formula, space group, method, formation energy [eV atom⁻¹], experiment
Fe₃Al, "Fm3̄m, no. 225", RPBE, -0.18, formation enthalpy -78 kJ/mol (assessed experimental data)
zircon-type YAsO4, I41/amd, revPBE+D3, -2.35, -
MAX-phase Ti₂GaN, -, DFT (PBE), -1.21, -
Ce3Pd3Bi4, I-43d, MS2, -0.82, -
YPtSb, F-43m, MS2, -1.23, -
Ti₂Ag, "I4/mmm, no. 139", HSEsol, -0.04, "formation enthalpy -6.901 kJ/mol (powder, direct synthesis calorimetry)"
cotunnite-type SrH₂, -, LAK, -0.67, formation enthalpy -180 kJ/mol (orthorhombic)
LiZnN, F-43m, MS2, -0.26, "formation enthalpy -137 kJ/mol, or -0.475 eV/atom (powder, high-temperature oxide melt drop solution calorimetry)"
Tl4Ta2S11, P-1, DFT (PBE), -0.58, -
K₂CuGa₃Se₆, "C2/c, no. 15", LAK, -0.97, -
olivine-type LiNiPO₄, -, rev-vdW-DF2, -1.96, -
portlandite (Ca(OH)₂), -, revPBE, -1.77, "formation enthalpy -235.5 kcal/mol, or -2.042 eV/atom (CdI2 type, 298 K)"